First-principles data

* BaZnGa$_2$Al (space group I-4m2): PBEsol+D3 near-Fermi-level density of states (DOS, window half-width ≈ 0.2 eV) 0.333 states/eV per atom
* Ti$_5$TaCo$_6$ (space group Cmmm): PET-OMat-S (machine-learned potential) minimum optical phonon frequency ω$_{min}$ at the Γ point (imaginary modes negative) 103.9 cm-1
* In$_3$BP$_4$ (space group R-3m), P = 6 GPa: r²SCAN atomic volume 17.0 Å^3/atom
* C$_7$H$_5$N$_3$O$_6$ (space group P-1): r2SCAN+D3(BJ) (remark: doubtful: the cell isn't fully relaxed) directionally averaged hole effective mass (harmonic mean) 4.804 m_0
* InAlO$_3$ (space group R3c), (0001) plane strained biaxially by -0.5%: evGW@r2SCAN calculated E$_{gap}$ 5.00 eV
* Ag$_3$AuHg$_2$O$_8$ (space group P-1): PBEsol atomic volume 12.8 Å^3/atom
* Ti$_2$Ru$_2$CoCuAl$_2$ (space group P-4m2): HSE06 near-Fermi-level density of states (DOS, window half-width ≈ 0.2 eV) 0.258 states/eV per atom
* MgAuSn2 (space group Cmcm): WC near-Fermi-level density of states (DOS, window half-width ≈ 0.2 eV) 0.414 states/eV per atom
* AuSn (space group P6/mmm): MACE-MPA-0 (machine-learned potential) (remark: doubtful: it relaxed to a cell whose proportions differ from the given one's by over 8%) atomic volume 24.9 Å^3/atom; vs experiment: AuSn (P63/mmc): volume 22.35 Å³/atom (diffraction)
* TaB (tantalum monoboride) (space group Cmcm), (001) plane strained biaxially by +0.5%: SOGGA near-Fermi-level density of states (DOS, window half-width ≈ 0.2 eV) 0.209 states/eV per atom, Fermi velocity averaged over the Fermi surface 6.730 10⁵ m/s, strain energy 1.056 meV atom⁻¹, mean biaxial stress (tension positive) 3.187 GPa
* Tl3AsTe3 (space group R3m): LDA atomic volume 30.6 Å^3/atom
* Mg$_2$ScN (space group R-3m): HSE06 atomic volume 17.7 Å^3/atom
* KSnBi (space group P6$_3$mc): PET-MAD-S 1.6 (machine-learned potential) bulk modulus B 20 GPa
* GaB$_2$NP$_2$ (space group P3m1), constrained to the GaB$_2$NAs$_2$ lattice: SevenNet-0 (machine-learned potential) Voigt–Reuss–Hill shear modulus 38.20 GPa, polycrystalline Young's modulus (Hill) 93.14 GPa, elastic constant C$_{11}$ 130.8 GPa, elastic constant C$_{12}$ 40.45 GPa, elastic constant C$_{13}$ 23.19 GPa, elastic constant C$_{33}$ 80.84 GPa
* C$_{16}$H$_{48}$Ge$_4$Ga$_2$P$_2$ (space group P-1): GW (G₀W₀@PBE) calculated E$_{gap}$ 5.94 eV
* Li$_2$Ta$_2$SeTe$_3$ (space group P3m1): r2SCAN0 calculated E$_{gap}$ 1.67 eV
* NaBa$_2$O$_6$At (space group Fm-3m), ε_[001] = -1.2%, uniaxial: HSE06 density ρ 6.578 g/cc, average nearest-neighbor distance ⟨d$_{NN}$⟩ 2.195 angstrom, d$_{min}$(O–first shell) 1.955 angstrom, distance from oxygen to the furthest atom in its first coordination sphere 1.964 angstrom, mean transverse normal strain 0.303 %
* Pb$_4$Fe$_3$O$_8$Cl (space group P4/mmm): mBEEF near-Fermi-level density of states (DOS, window half-width ≈ 0.4 eV) 0.165 states/eV per atom, spin polarization near the Fermi level -70.29 %, max. atomic spin moment m$_s$ 4.106 μ_B; vs experiment: ordered moment 3.94 μB (for Fe, 10 K, neutron powder diffraction)
* Ta$_2$Nb$_4$As$_3$Sb$_3$ (space group Cm): PET-OMAD-S (machine-learned potential) Voigt–Reuss–Hill shear modulus 71.12 GPa, polycrystalline Young's modulus (Hill) 184.3 GPa, polycrystalline Poisson's ratio ν (Hill average) 0.296, v$_L$ (polycrystal) 5.041 km s⁻¹, transverse elastic wave velocity in the polycrystal 2.715 km s⁻¹, Debye temperature from elastic constants 338.3 K
* In$_3$S$_4$ (space group Cmmm), ε_[010] = -3%, uniaxial: BEEF-vdW (remark: doubtful) strain energy 6.166 meV atom⁻¹
* Ge$_7$Si$_5$ (space group Pm): PET-MAD-S 1.6 (machine-learned potential) (remark: without LO-TO splitting) maximum zone-center phonon frequency (no LO-TO splitting) 485 cm-1
* CS$_2$ (carbon disulphide) (space group Pbcn), P = 1.5 GPa: HISS calculated E$_{gap}$ 3.78 eV
* NbCo2Ge (space group Fm-3m): r²SCAN net magnetic moment μ 0.75 Bohr magnetons per atom
* Sr$_2$SnH$_8$ (space group C2/m), (001) plane strained biaxially by +1%: PBEsol atomic volume 14.4 Å^3/atom